DFT results

When monoclinic Cs5Co2O7 in P21/c is calculated with r²SCAN+U, the highest magnetic moment on any atom is 2.67 μB, the magnetization is 0.00 T, the magnitude of the spin polarisation of the Fermi-level density of states is 0.0 % and the energy gain of the FM state over the most stable alternative spin configuration is -105 meV per magnetic atom.
When rhombohedral KAgCl2 in R-3m is calculated with r²SCAN+rVV10, the heat of formation is -1.5 eV/atom.
We ran HSE on rhombohedral Cs3ScBr6 in R-3 and found that its computed band gap Eg is 4.8 eV.
We ran r²SCAN on monoclinic Na2Cu2F7 in C2/c and found that its transport spin polarization for the optimal current direction is 99 %, its largest altermagnetic band splitting is 0.48 eV, its average altermagnetic spin splitting is 0.162 eV and its energy of the lowest non-altermagnetic order relative to the lowest altermagnetic order is 4.0 meV per magnetic atom.
We ran GW (G0W0@HSE06) on rhombohedral LuInN2 in R-3m (start: HSE06) and found that its computed band gap Eg is 2.6 eV.
We ran r²SCAN on monoclinic Sc3Zr6In in P21/m and found that its G is 42 GPa and its Young modulus is 109 GPa.
When cubic CaPb3Se4 in Pm-3m is calculated with r²SCAN+rVV10, the heat of formation is -1.1 eV/atom.
When α-Pa is calculated with r²SCAN, the bulk elastic modulus is 100 GPa. Measurements on it find a bulk modulus of 118 GPa (Pa-I, body-centered tetragonal, 298 K, isothermal, Birch-Murnaghan fit, high-pressure X-ray diffraction).
We ran r²SCAN+U on orthorhombic WReF8 in Cmmm and found that its heat of formation is -2.4 eV/atom.
We ran GGA-PBE on orthorhombic Sc3Ni2Si3 in Cmcm and found that its computed band gap Eg is 0.0 eV.
We ran HSE on trigonal RbLiBeF4 in P31c and found that its computed band gap Eg is 9.2 eV.
When cubic MnCoZnGe in F-43m is calculated with r²SCAN, the highest magnetic moment on any atom is 3.36 μB, the magnetization is 0.93 T, the magnitude of the spin polarisation of the Fermi-level density of states is 50 % and the energy gain of the FM state over the most stable alternative spin configuration is 82 meV per magnetic atom.
When monoclinic VMnGe2 in P21 is calculated with r²SCAN, the highest magnetic moment on any atom is 3.25 μB, the magnetization is 0.00 T, the magnitude of the spin polarisation of the Fermi-level density of states is 0.0 % and the energy gain of the FM state over the most stable alternative spin configuration is -4 meV per magnetic atom.
We ran a test of r²SCAN+U+rVV10's magnetic order (no splitting calculated) on tetragonal VReBr6 in P42/m and found that its HSE06-calculated average altermagnetic (AM) splitting of opposite-spin bands is 0.000 eV.
We ran HSE on rhombohedral TmLuS3 in R3 (remark: 4f levels left out) and found that its computed band gap Eg is 3.1 eV.
We ran r²SCAN+U on monoclinic Cs2CrO3 in C2/m and found that its highest magnetic moment on any atom is 1.41 μB, its magnetization is 0.00 T and its energy gain of the FM state over the most stable alternative spin configuration is -27 meV per magnetic atom.
We ran r²SCAN on triclinic Sc4(SO3)(SO4)5 in P1 and found that its atomic volume is 15 Å³ per atom.
We ran r²SCAN on cubic PN2 in Pa-3 and found that its mass density is 3.72 g/cc, its decomposition energy (negative if stable) is 1181 meV per atom, its cohesive energy per atom is 3.52 eV/atom and its N(EF) is 0.23 per eV per atom.
When CuNiO(PO4) in C2/c is calculated with r²SCAN, the largest altermagnetic band splitting is 0.21 eV, the average altermagnetic spin splitting is 0.041 eV and the energy of the lowest non-altermagnetic order relative to the lowest altermagnetic order is 7.4 meV per magnetic atom.
We ran HSE on triclinic BiB2O4Br in P-1 and found that its computed band gap Eg is 4.0 eV.
When orthorhombic Lu3O4I in Cmcm is calculated with r²SCAN, the r2SCAN high-frequency relative permittivity is 4.33.
We ran r²SCAN+U on trigonal BaNi2O6 in P-31m and found that its atomic volume is 13 Å³ per atom.
When Ag2Ni2TiO5 in Pm is calculated with r²SCAN+U, the heat of formation is -1.5 eV/atom.
When trigonal Cs2LiGaF6 in P-3m1 is calculated with r²SCAN+rVV10, the heat of formation is -3.1 eV/atom.
When tetragonal Cs4Cu3F8 in I4/mmm is calculated with GGA-PBE, the atomic volume is 24 Å³ per atom.
We ran r²SCAN on tetragonal Ag2Se in P4212 and found that its heat of formation is -0.1 eV/atom. In the lab, Ag2Se (P212121) shows a formation enthalpy of -42.8 kJ/mol (at 298 K, by solid-state galvanic cell measurements).
We ran r²SCAN+U on K3TiCl3F3 in Cmm2 and found that its highest magnetic moment on any atom is 0.70 μB, its magnetization is 0.00 T and its energy gain of the FM state over the most stable alternative spin configuration is -4 meV per magnetic atom.
When SiB6 in R-3m is calculated with GGA-PBE, the atomic volume is 9 Å³ per atom. Measurements on SiB6 (Pm-3m) find a volume of 10.06 Å³/atom (diffraction).
We ran GGA-PBE on tetragonal PbF4 in I4/mmm and found that its atomic volume is 17 Å³ per atom. Experiment gives it a volume of 14.48 Å³/atom (diffraction).
When Cr2ZrO8 in P-3m1 (no spin) is calculated with r²SCAN+rVV10, the heat of formation is -2.3 eV/atom.
We ran PBEsol+DMFT at 600 K with a fixed double counting on KLiNiSe2 in I-4m2 (double counting: fixed, kelvin: 600) and found that its magnetic-ion PDOS normalized to the total DOS at the poorer DMFT gap edge (0 when the gap is absent or determined by a wide band) is 0.0 %.
When hexagonal Li4PtSn in P6/mmm is calculated with r²SCAN, the computed band gap Eg is 0.0 eV.